Computed values

| crystal | symmetry | case | functional | remark | result | experiment |
|---|---|---|---|---|---|---|
| CaNb5In4 | P4/mmm | (001) surface | r²SCAN | - | surface energy σ 0.56 J m⁻² | - |
| Er4HfAs2Se2S | Immm | - | r²SCAN+rVV10, for the best-conducting or the mean polarisation | - | lowest plasmon excitation energy (polarization-averaged or polarized along the best-conducting direction) 2.10 eV | - |
| hafnium indium carbide MAX phase | P6_3/mmc | spin-orbit: if heavy | the Boltzmann equation for a metal (r²SCAN, scaled by Ziman's formula, with PBEsol's spin-orbit correction) | - | r2SCAN Ziman electron-phonon resistivity at 77 K, SOC-corrected where applicable 2.00 μΩ-cm | - |
| rock-salt hafnium monocarbide | - | - | r²SCAN | - | formation energy per atom -1.10 eV per atom | formation enthalpy = -208 kJ/mol (NaCl-type) |
| GeV2O4 | Fd-3m | - | r²SCAN+U | - | calculated density 5.29 g/cm3; signed distance to the hull of all other phases (positive above) 76 meV atom⁻¹ | - |
| Ba2Si5N8 | Pmn2_1 | - | HSE | - | calculated min. direct gap 4.13 eV; calculated electronic band gap Eg with SOC included 4.13 eV | optical gap = 3.98 eV (approximate), optical gap = 4.43 eV (at an unstated temperature, by diffuse reflection, on a powder) |
| PaCoSn | F-43m | temperature: 300 | r²SCAN | - | lattice contribution to the thermal conductivity at 300 K, maximized over direction (Boltzmann equation, r2SCAN functional) 14.11 W/(m·K); mean κ_lat at 300 K with no phonon–isotope scattering (r2SCAN phonon BTE) 14.34 W/(m·K); Γ_4ph/Γ_total of heat-carrying phonons at 300 K (r2SCAN, BTE) 7.0 %; phonon mean free path at 50% cumulative lattice thermal conductivity at 300 K (BTE, r2SCAN) 36.0 nm; lattice thermal conductivity κa at 300 K from r2SCAN BTE calculations 14.11 W/(m·K); r2SCAN lattice thermal conductivity κL in the b direction at 300 K from the phonon Boltzmann equation 14.11 W/(m·K) | - |
| Hf2Co3Ni | R-3m | - | r²SCAN | - | magnetization M 0.54 μB/atom | - |
| K3NaZnP14 | P1 | - | r²SCAN | - | calculated band gap Eg 2.37 eV | - |
| Pt2AuO6 | Pnnm | - | r²SCAN | - | largest site-resolved magnetic moment 0.22 μB; μ_0M_s 0.00 T; energy gain of the FM state over the most stable alternative spin configuration -19 meV per magnetic atom | - |
| TaO2Br (tantalum dioxybromide) | P6/mmm | - | r²SCAN | - | calculated density 4.42 g/cm3; signed distance to the hull of all other phases (positive above) 45 meV atom⁻¹; atomization energy per atom 6.20 eV per atom | - |
| V2SiTe4 | P-1 | - | r²SCAN+rVV10 | - | calculated density 6.26 g/cm3; signed distance to the hull of all other phases (positive above) 67 meV atom⁻¹; atomization energy per atom 3.94 eV per atom | - |
| ordered Ge0.5Si0.5 | R-3m | - | HSE | - | formation energy per atom 0.01 eV per atom | - |
| MgAuZn | P4/nmm | - | r²SCAN, from the optical spectrum | - | Drude plasma frequency 7.52 eV | - |
| MgNiPdSb | P4/nmm | - | r²SCAN | - | magnetization M 0.00 μB/atom | - |
| V3SiB4 | Pmmm | - | GGA-PBEsol | - | magnetization M 0.00 μB/atom | - |
| TlF | Fm-3m | (311) surface | r²SCAN+rVV10 | perhaps lowered by a distortion | surface energy σ 0.21 J m⁻² | - |
| InBi (indium bismuthide) | P4/nmm | - | r²SCAN | - | ρ(300 K) for 8 nm × 8 nm wire from r2SCAN 65.6 μΩ-cm | - |
| SrIn2AsP | P-3m1 | - | G0W0@r²SCAN (with r²SCAN's spin-orbit coupling added) | - | calculated direct bandgap Eg,dir (G0W0 with SOC) 0.74 eV; calculated Eg,dir − Eg (G0W0+SOC) 0.00 eV | - |
| Eu2Ta4WMoS12 | Amm2 | - | r²SCAN | - | calculated density 6.69 g/cm3; signed distance to the hull of all other phases (positive above) -8 meV atom⁻¹; atomization energy per atom 5.69 eV per atom | - |
| LiAl2AsS2 | I-4m2 | - | evGW0 from r²SCAN | - | Eg^dir (evGW₀) 3.68 eV | - |
| SbTe5 | P2/m | - | rev-vdW-DF2 | - | magnetization M 0.00 μB/atom | - |
| PdGeSe | Pca2_1 | - | r²SCAN | - | B0 108 GPa | - |
| K5Ni6O12 | P1 | - | r²SCAN+U | - | V/N 15.2 Å3/atom | - |
| V3Be7Si2 | R3m | - | r²SCAN | - | calculated band gap Eg 0.00 eV | - |
| Be7SiN6 | R-3m | - | r²SCAN | - | B0 215 GPa | - |
| KTaO3 | Pm-3m | - | r²SCAN | - | shear modulus 136 GPa; Young modulus 336 GPa | shear modulus = 124 GPa, Young's modulus = 316 GPa |
| InBi9Sb2 | P-3m1 | - | r²SCAN+rVV10, for the best-conducting or the mean polarisation | - | lowest plasmon excitation energy (polarization-averaged or polarized along the best-conducting direction) 5.22 eV | - |
| Li3Cd2SiAs | P-4m2 | - | r²SCAN | - | B0 50 GPa | - |
| VO(BO3) | R3m | - | r²SCAN+U | - | calculated density 2.15 g/cm3; signed distance to the hull of all other phases (positive above) 72 meV atom⁻¹ | - |
| Ti2NbB6 | C2/m | - | r²SCAN | - | magnetization M 0.00 μB/atom | - |
| Nb2RuS6 | Cm | - | r²SCAN | - | shear modulus 23 GPa; Young modulus 58 GPa | - |